First-principles data

PET-OMat-S (machine-learned potential) predicts that Sc3 Sn1 (No. 194) has a volume of 23.0 Å³ per atom. HSE06 gives Cs1 F6 Ge2 Rb1 (No. 6) (cell parameters taken from CsKGe2F6) a lowest optical phonon at the zone centre (negative if imaginary) of 36.48 cm⁻¹. HSE06 predicts that ilmenite-type ZnGeO3 (R-3) has a formation energy of -1.64 eV per atom. As measured, unstrained RuSi (P213) has a band gap of 0.26 eV (electrical transport). r²SCAN predicts that ruthenium monosilicide (No. 62) (cell parameters taken from PtSi) has a calculated band gap of 0.00 eV. PBEsol gives Al8 Mg1 (No. 139) (remark: doubtful) a density of states within about 0.2 eV of the Fermi level of 0.372 states/eV per atom. Measurements on RbI (Fm-3m) find a volume of 49.21 Å³/atom (diffraction). LDA predicts that rock-salt rubidium iodide (No. 225) has a volume of 44.9 Å³ per atom. MACE-MPA-0+D3(BJ) (machine-learned potential) gives Cd2 In1 O8 Sc3 (No. 166) a volume of 13.4 Å³ per atom. SOGGA11 predicts that Cs1 Na2 S1 Sb1 Se3 (No. 8) (remark: doubtful: it includes the strain energy of another functional's geometry) has a formation energy of -0.59 eV per atom. optB88-vdW gives Ti4ZnInP2 (P-6m2) a density of states within about 0.2 eV of the Fermi level of 0.771 states/eV per atom. rVV10 predicts that Br1 Ga1 I2 (No. 12) has a bulk modulus of 11 GPa. PBEsol predicts that Li1 Na1 S1 (No. 216) has a bulk modulus of 35 GPa. LDA predicts that Pt2 Sr1 Ti2 (No. 139) (cell parameters taken from SrZr2Pt2) has a calculated band gap of 0.00 eV.